rutile-type cobalt(II) fluoride / PET-OMat-S (machine-learned potential) / atomic volume 12.1 A^3/atom; vs measured: volume 11.69 Å³/atom (diffraction)
Bi2Mn2O3Se2 (I4/mmm, no. 139), +1% [100] uniaxial strain / GGA-PBE (remark: not the ground state) / atomic volume 17.5 A^3/atom
TaNbMo2Al12 (Pmmm, no. 47), -1.2% [100] uniaxial strain / GGA-PBEsol / atomic volume 15.2 A^3/atom
copper aluminum ditelluride (P3m1, no. 156) / GGA-PBEsol / atomic volume 27.0 A^3/atom
ordered Sn0.5Si0.5C (P63mc, no. 186), -1.5% [11-20] uniaxial strain / SevenNet-l3i5 (machine-learned potential) / atomic volume 13.1 A^3/atom
alpha-alumina (R-3c, no. 167), P = 15 GPa / rigid-ion Morse (force field) / atomic volume 7.9 A^3/atom; vs measured: Al2O3 (R-3c) at ambient pressure: volume 8.50 Å³/atom (diffraction)
TiW3C2N2 (P3m1, no. 156) / PET-OMAD-S (machine-learned potential) / atomic volume 10.1 A^3/atom
Na4B2O5 (C2/c), +1% biaxial strain in the (100) plane / PET-MAD-S 1.6 (machine-learned potential) / atomic volume 11.3 A^3/atom; vs measured: unstrained Na4B2O5 (C2/c): volume 11.42 Å³/atom (diffraction)
SnSeTe (P63mc, no. 186) / vdW-DF-cx / atomic volume 28.5 A^3/atom
SnGeSeTe (Pmc21), +2% biaxial strain in the (100) plane / DFT-LDA / atomic volume 26.9 A^3/atom
LaZnSb2 (P4/nmm, no. 129) / MACE-MPA-0 (machine-learned potential) (remark: doubtful: it relaxed to a cell whose proportions differ from the given one's by over 8%) / atomic volume 26.8 A^3/atom
HAlO2 (Pa-3), started as P213 / PET-MAD-S 1.6 (machine-learned potential) / atomic volume 6.7 A^3/atom; vs measured: HAlO2 (Pnma): volume 7.38 Å³/atom (diffraction)
NbZrTi2Si4 (Pm, no. 6) / GGA-PBEsol / atomic volume 15.4 A^3/atom
cubic tantalum carbide / DFT-LDA / atomic volume 10.8 A^3/atom; vs measured: volume 11.04 Å³/atom (diffraction)
SrPbZrTiO6 (Pmm2, no. 25) / PET-MAD-S 1.6 (machine-learned potential) / atomic volume 13.5 A^3/atom
GST (Cm, no. 8) / SevenNet-l3i5 (machine-learned potential) / atomic volume 32.2 A^3/atom